Simulation summary

- ZrHf2S4Se2 in Cm, monoclinic: PBE+D3(BJ) mean distance from Hf to its 6 nearest neighbours 2.593 Å, mean distance from Zr to its 6 nearest neighbours 2.581 Å
- TiZrHf2N4 in R3m, rhombohedral, neutral Ti-on-Hf antisite defect (site 2 of 2), calculated in a cell of 32 atoms: PBEsol mean outward shift of the defect site's first shell of neighbours -0.020 Å, largest shift of a host atom 0.028 Å
- WSiC2 in P3m1: PET-OMAD-S (machine-learned potential) bulk modulus 226 GPa
- MoWS4, nanosheet, at an in-plane biaxial strain of +2%: PBEsol+U ionization energy 5.73 eV
- Si2CGe in P3m1, trigonal, neutral Si-on-C antisite defect, 36-site supercell, all Δμ = 0 relative to the elemental phases: r2SCAN+rVV10 (remark: doubtful: it includes the strain energy of another functional's geometry) defect formation energy -0.87 eV
- ZnHg2Cd2Te5 in R3m, rhombohedral, Sb at the Te position (site 1 of 5), x_Sb = 6.67%: PBEsol theoretical gap between filled and empty levels 0.000 eV
- antifluorite Li2S in Fm-3m, (111) surface, 9.9 Å film: PBEsol electron affinity 1.13 eV
- NbNiAl2 in I-4m2, (100) surface, 7.6 Å film: PBEsol (remark: doubtful: it includes the strain energy of another functional's geometry) surface energy 1.99 J/m2
- TiSc2SiO7(010) in Cm, monoclinic, film 4.3 angstroms in thickness: PBE electron affinity 2.08 eV
- InAl2Cu3O6 in C2/m, monoclinic: r2SCAN volume 11.1 Å³/atom
- RuNiAl2 in Fm-3m, Si substituting for Al, 1 in 16: r2SCAN density of states within about 0.4 eV of the Fermi level 0.376 states/eV per atom
- In2GaTe3 in P-3m1: MACE-MPA-0 (machine-learned potential) bulk modulus 38 GPa
- Cs4Pb4BrCl11 in Pm: MS2 hole mass (harmonic mean over directions) 2.333 m_e
- GeSi3C3Sn(11-20) in P3m1, trigonal, film 8.3 angstroms in thickness: PET-OMAD-S (machine-learned potential) surface energy 1.02 J/m2
- CdI2-type PdTe2: PBE density of states within about 0.4 eV of the Fermi level 0.482 states/eV per atom
- Ga4As3P in P-43m, cubic: PBE energy of formation -0.36 eV/atom
- MoW2NbS8 in Pmm2, orthorhombic: PBE+D3(BJ) lattice constant a 3.191 Å, lattice constant b 11.96 Å, lattice constant c 5.532 Å
- Sc4AlN5(100) in I4/m, tetragonal, film 6.9 angstroms in thickness: PBEsol electron affinity 2.65 eV
- NiCoRuSi6(100) in Imm2, orthorhombic, film 7.6 angstroms in thickness: PET-OMat-S (machine-learned potential) surface energy 1.41 J/m2
- Ni2Fe5 in C2/m, monoclinic: EAM (force field) bulk modulus 134 GPa
- Al3As2Sb(11-20) in P3m1, trigonal, film 4.1 angstroms in thickness: PBEsol electron affinity 3.79 eV
- NbVO4 in Imm2, orthorhombic: PBEsol lattice constant a 3.944 Å, lattice constant b 6.146 Å, lattice constant c 8.688 Å
- TiHfSi2 in Pmn2_1, orthorhombic: PBEsol volume 15.7 Å³/atom
- TaTiSiGe(100) in Pmn2_1, orthorhombic, film 3.5 angstroms in thickness: PBE mean distance to the nearest neighbour 2.571 Å, distance between the film's outermost nuclei 2.162 Å, shortest distance between two atoms 2.545 Å
- Ti2LaKO6 in I-42m, tetragonal: vdW-DF-cx (remark: doubtful) mean electron mass 1.03 m_e
- CuPt-ordered GaInAs2 in R3m, rhombohedral: PBEsol (remark: doubtful: it includes the strain energy of another functional's geometry) energy of formation -0.22 eV/atom
- Al4As3P in P-43m, cubic: PBEsol mean electron mass 0.30 m_e
- sphalerite (ZnS), (110) face, film 3.8 angstroms in thickness: PBE electron affinity 3.31 eV; vs lab value: electron affinity 3.8 eV ((110) face, photoemission ionisation energy minus band gap)
- cristobalite-type BAsO4 in I-4: PBEsol theoretical widest gap near the Fermi level 4.381 eV, theoretical gap between filled and empty levels 4.381 eV
- Hg3ZnS2Te2 in P3m1, trigonal: Stillinger-Weber (force field) shear modulus (Hill average) 18.58 GPa, Young's modulus (Hill average) 50.14 GPa, elastic constant C11 77.02 GPa, elastic constant C12 43.15 GPa, elastic constant C13 42.05 GPa, elastic constant C33 91.91 GPa
- alpha-GeSe, nanosheet, thickness of 2 layers: HSE06@PBE theoretical band gap 1.52 eV; vs lab value: GeSe (Pnma): band gap 1.26 eV (nanostructure, 4 layers, diffuse reflectance)
- Sb2Te3 in R-3m, sheet, 2 layers: r2SCAN+D3(BJ) electron affinity 4.17 eV